{"formula": "KLaHf2O6 (potassium lanthanum hafnium oxide)", "sg": "Amm2, #38", "xc": "DFT-PBE", "remark": "doubtful", "ΔHf [eV/atom]": -3.31}
{"formula": "In3Se2S", "sg": "Cm, #8", "case": "-1.5% equibiaxial strain in (001)", "xc": "PBE+D3(BJ)", "direction-averaged hole mass mh (harmonic mean) [mₑ]": 0.211, "E_strain [meV per atom]": 3.320, "average in-plane normal stress (+ tensile, − compressive) [GPa]": -1.256}
{"formula": "rock salt ZrN", "sg": "Fm-3m, #225", "xc": "revTPSS", "volume [Å^3/atom]": 12.0, "measured": "volume 11.99 Å³/atom (diffraction)"}
{"formula": "Ga2NP", "sg": "P3m1", "xc": "MACE-MPA-0 (machine-learned potential)", "volume [Å^3/atom]": 16.1}